La$_{2}$GaCu$_{3}$O$_{6}$ [C2/m] was studied in PBEsol (remark: doubtful: it relaxed to a cell whose proportions differ from the given one's by over 8%), where its static permittivity equals 14.5. Within PBEsol, Au$_{3}$TaSe$_{4}$ [P$\bar{4}$3m] is found to have a volume of 27.2 Å³ per atom. NaZnSb [P63mc] was studied in PBEsol, where its lowest optical phonon at the zone centre (negative if imaginary) equals 76.48 cm⁻¹. Within r2SCAN, Ti2Si [P4/nmm] is found to have a density of states within about 0.2 eV of the Fermi level of 0.873 states/eV per atom, a Drude plasma energy (mean over directions) of 3.693 eV, a Drude plasma energy (in the basal plane) of 4.078 eV, a Drude plasma energy (along c) of 2.767 eV, a resistivity times mean free path, ρλ (mean over directions) of 11.82 10⁻¹⁶ Ω m² and a resistivity times mean free path, ρλ (in the basal plane) of 9.628 10⁻¹⁶ Ω m². Within PBEsol, MgCdZn5S7 [R3m] (remark: without LO-TO splitting) is found to have a top optical phonon of 402 cm⁻¹. Within MACE-MPA-0 (machine-learned potential), ordered AgAlTe$_{0.5}$S$_{1.5}$ [C2] is found to have a volume of 24.0 Å³ per atom. Within WC, Ti2V3Fe [R-3m] is found to have a density of states within about 0.4 eV of the Fermi level of 1.073 states/eV per atom. Ba$_{4}$Pt$_{2}$ZnCuSb$_{4}$ [Imm2] was studied in r²SCAN+SOC, where its density of states within about 0.4 eV of the Fermi level equals 0.224 states/eV per atom. Zn3Ga2O6 [R3m] was studied in r²SCAN+rVV10, where its volume equals 11.0 Å³ per atom. tetragonal BaTiN₂ [No. 129] was studied in PBEsol (remark: without LO-TO splitting), where its top optical phonon equals 787 cm⁻¹. Fr$_{2}$Li$_{3}$Cl$_{5}$ [C2/m] was studied in PET-MAD-S 1.6 (machine-learned potential), where its volume equals 27.9 Å³ per atom. ordered PbS$_{0.4}$Se$_{0.6}$ [I4/mmm] was studied in mBEEF, where its hole mass (harmonic mean over directions) equals 0.146 m_e. When SrO2 (I4/mmm) is measured, the volume is 13.76 Å³/atom (diffraction). Within OFR2, strontium peroxide [Cmcm] is found to have a volume of 17.1 Å³ per atom. AgHSe [Aem2] was studied in r²SCAN+D3(BJ), where its density equals 5.193 g/cm³, its mean distance to the nearest neighbour equals 1.818 Å, its lattice constant a equals 6.771 Å, its lattice constant b equals 5.952 Å, its lattice constant c equals 5.961 Å and its mean distance from the Se site to its first shell of neighbours equals 1.471 Å. FePt$_{5}$ [Cmmm] was studied in SOGGA, where its density of states within about 0.2 eV of the Fermi level equals 1.012 states/eV per atom, its spin polarisation near the Fermi level equals -15.46 % and its largest spin moment on one atom equals 3.194 μB. Rb2SeCl4Br2 [I4/mmm] was studied in PET-OMat-S+D3(BJ) (machine-learned potential), where its volume equals 29.7 Å³ per atom. Experimentally, Mo3Pt (Pm-3n) has a volume of 15.50 Å³/atom (diffraction). Mo3Pt [P2/m] was studied in HSE06, where its volume equals 15.3 Å³ per atom. ordered In$_{0.25}$Al$_{0.75}$As$_{0.25}$Sb$_{0.75}$ [Cm] was studied in TASK, where its mean electron mass equals 0.23 electron masses. Within MACE-MPA-0 (machine-learned potential), Ga$_{3}$AlPN$_{3}$ [Pm] is found to have a longitudinal speed of sound in a polycrystal of 6.226 km/s, a transverse speed of sound in a polycrystal of 3.528 km/s and an elastic Debye temperature of 491.8 K. chalcopyrite lithium aluminum telluride was studied in MS2 (remark: doubtful: it includes the strain energy of another functional's geometry), where its energy of formation equals -0.78 eV per atom. Within vdW-DF2, AuF2 [Cmce] (+2% uniaxial strain along [001], other dimensions held) is found to have a lowest optical phonon at the zone centre (negative if imaginary) of 75.32 cm⁻¹. Within HSE06, Sr$_{2}$Fe$_{2}$OSe$_{2}$F$_{2}$ [I4/mmm] (at 4 GPa) is found to have a largest spin moment on one atom of 3.487 μB. WIn$_{2}$PO$_{8}$ [Cmmm] was studied in HSE06, where its lowest optical phonon at the zone centre (negative if imaginary) equals 75.03 cm⁻¹. Si$_{5}$C [P3m1] was studied in PBEsol, where its volume equals 16.6 Å³ per atom. Within sX-LDA, Cs$_{2}$MgH$_{4}$ [I4/mmm] is found to have a calculated smallest direct gap of 3.710 eV. In$_{4}$Al$_{3}$As$_{2}$Sb$_{5}$ [R3m] (+2% uniaxial strain along [0001]) was studied in HISS, where its calculated smallest direct gap equals 0.387 eV, its energy relative to the unstrained cell equals 3.813 meV/atom and its uniaxial stress, positive in tension equals 2.023 GPa. sodium gallate [R$\bar{3}$m] (+2% biaxial strain in the (0001) plane) was studied in DD-RSH-CAM, where its calculated band gap equals 6.55 eV. Within CAM-B3LYP, Rb$_{2}$LaBiTe$_{2}$S$_{2}$ [P2/m] is found to have an elastic Debye temperature of 199.1 K. Within PBEsol, NbRu$_{2}$Al [Fm$\bar{3}$m] (-1.6% uniaxial strain along [001]) is found to have a lowest optical phonon at the zone centre (negative if imaginary) of 204.8 cm⁻¹. ZrSnO$_{4}$ [I$\bar{4}$m2] was studied in rigid-ion Morse (force field), where its lowest optical phonon at the zone centre (negative if imaginary) equals 183.0 cm⁻¹. Within PBEsol, MoCoPt$_{2}$ [Cmcm] is found to have a density of states within about 0.4 eV of the Fermi level of 1.035 states/eV per atom, a spin polarisation near the Fermi level of -17.07 %, a shear modulus (Hill average) of 106.7 GPa, a Young's modulus (Hill average) of 284.9 GPa, a highest zone-centre vibration of the computed cell of 224.3 cm⁻¹ and a largest spin moment on one atom of 0.746 μB. Within PBEsol, NaAgS [Cmme] is found to have a lattice constant a of 6.542 Å, a lattice constant b of 7.480 Å, a lattice constant c of 5.784 Å, a density of 3.824 g/cm³ and a mean distance to the nearest neighbour of 2.480 Å.